Computed values

Hg2C2P3N (P21) | r2SCAN+rVV10 | theoretical band gap E_g: 1.23 eV
Ti2Zr4N3 (#8) | LDA | theoretical band gap E_g: 0.00 eV
1T-SiTe2 (P-3m1) | M06-SX | theoretical band gap E_g: 0.00 eV
ilmenite-type zinc metasilicate | evGW0@r2SCAN | theoretical band gap E_g: 6.88 eV
Rb4Au4Se2TeS (Imm2), at 4 GPa | r2SCAN0 | theoretical band gap E_g: 3.41 eV
K5CuSb2 (#166) | HSE06 | theoretical band gap E_g: 1.41 eV
CrNb2CN2 (#71), (010) in-plane biaxial strain of +1.5% | HSE06 | theoretical band gap E_g: 0.00 eV
MgMo2O4 (#227), 6 GPa | PBEsol | theoretical band gap E_g: 0.00 eV
chalcopyrite zinc germanium diarsenide, +3.6% biaxial strain in (110), no Poisson relaxation | GW (G0W0 from HSE06) | theoretical band gap E_g: 0.71 eV [experimental value: unstrained ZnGeAs2 (I-42d): band gap 1.15 eV]
hafnium(IV) sulfide (HfS2) (#12) | GW (G0W0 from r2SCAN) | theoretical band gap E_g: 2.01 eV [experimental value: HfS2 (P-3m1): band gap 2.0 eV (indirect)]
ordered InAs0.4Sb0.6 (#160) | r2SCAN0 | theoretical band gap E_g: 0.60 eV [experimental value: InAs0.4Sb0.6 (alloy, F-43m): optical gap 0.1 eV (298 K, approximate composition of gap minimum; may be raised by Moss-Burstein shift, optical absorption)]
ordered Si0.5Ge0.25Sn0.25 (#156), (10-10) in-plane biaxial strain of -2% | SCAN+rVV10 | theoretical band gap E_g: 0.00 eV
GaSnSe3 (#162) | rVV10 | theoretical band gap E_g: 0.00 eV
HfSnO4 (#13) | DD-r2SCANH | theoretical band gap E_g: 6.50 eV
AlB3As4 (R3m), at 10 GPa | LDA | theoretical band gap E_g: 0.00 eV
AgAuS2 (C2/m), -1% uniaxial strain along [100] | HSE06+D3(BJ) (remark: doubtful) | theoretical band gap E_g: 0.56 eV
PbSn3Se4 (#65) | mBJ | theoretical band gap E_g: 0.00 eV
InGa3Al2As6 (#156) | M05-2X | theoretical band gap E_g: 3.51 eV
tetragonal scheelite bismuth vanadium tetraoxide (#88), (001) in-plane biaxial strain of -2% | DD-r2SCANH | theoretical band gap E_g: 3.52 eV
Ba2CaAl2As4 (#12) | mBJ | theoretical band gap E_g: 0.78 eV
InAl4N2Sb3 (#160) | HSEsol | theoretical band gap E_g: 0.00 eV
ScV3O6 (#146) | HSE06 (remark: doubtful) | theoretical band gap E_g: 1.75 eV
C54 RuAl2, +1.5% [010] uniaxial strain | HSE06 | theoretical band gap E_g: 0.59 eV [experimental value: unstrained RuAl2 (Fddd): band gap 0.3 eV (polycrystal, 95% dense, Arrhenius fit of resistivity above 500 K)]
ordered Sr0.8Ca0.2O (#87) | HSE06 | theoretical band gap E_g: 4.88 eV